First-principles data

K2ZrAs2O6 (space group R-3m); r²SCANh; calculated E_gap 4.10 eV
CaAlB3O7 (space group Cmme, #67); r2SCAN meta-GGA; calculated E_gap 5.94 eV
CaCo2PtO6 (space group C2/m, #12), temperature: 300; r2SCAN meta-GGA; lattice contribution to the thermal conductivity at 300 K, maximized over direction (Boltzmann equation, r2SCAN functional) 32.05 W/mK; minimum over directions of the r2SCAN lattice thermal conductivity (LTC) at 300 K 5.46 W/mK; lattice thermal conductivity anisotropy κ_max/κ_min at 300 K (r2SCAN) 5.9; r2SCAN-BTE orientationally averaged lattice thermal conductivity at 300 K in the isotopically pure limit 21.20 W/mK; mode-averaged phonon linewidth normalized by frequency at 300 K with the r2SCAN meta-GGA 0.6 %; 4ph scattering rate Γ_4ph normalised by the total rate for heat-carrying modes at 300 K (BTE with r2SCAN force constants) 5 %
K3Bi2(AsO4)3 (space group C2/c); r2SCAN meta-GGA (remark: without LO-TO splitting); highest phonon wavenumber at q = 0 (without LO–TO splitting) 870 cm-1
Lu2HgO2Br4 (space group C2/m, #12); r2SCAN meta-GGA; density ρ 6.89 g/cc; E_hull (compound itself excluded from the hull) 32 meV per atom; energy of cohesion 4.50 eV/atom
Mg3Pd (space group P63/mmc, #194); r2SCAN meta-GGA; atomic volume 19.4 Å^3/atom [experiment: Mg3Pd (P63cm): volume 19.39 Å³/atom (293 K, diffraction)]
Ti3W2Zn (space group P-3m1, #164); r2SCAN meta-GGA; density ρ 10.20 g/cc; E_hull (compound itself excluded from the hull) 137 meV per atom; energy of cohesion 5.23 eV/atom; DOS at E_F 0.96 per eV per atom
CuAs2 (space group Pa-3, #205); r2SCAN meta-GGA; enthalpy of formation 0.09 eV/atom
PrPtSb (space group P63mc, #186); r2SCAN meta-GGA; enthalpy of formation -1.27 eV/atom
Li4Mg2CS2 (space group P-3m1); HSE06 hybrid DFT; calculated E_gap 1.86 eV
Cs4PtAu3 (space group C2/m, #12); r²SCAN+rVV10; density ρ 7.30 g/cc; E_hull (compound itself excluded from the hull) 15 meV per atom; energy of cohesion 2.86 eV/atom; DOS at E_F 0.37 per eV per atom
MgCd4Se5 (space group I-4, #82); r²SCAN+rVV10 with independent particles and r²SCAN+rVV10's gap, where absorption reaches 1 per μm; E(α = 1 μm⁻¹) 1.49 eV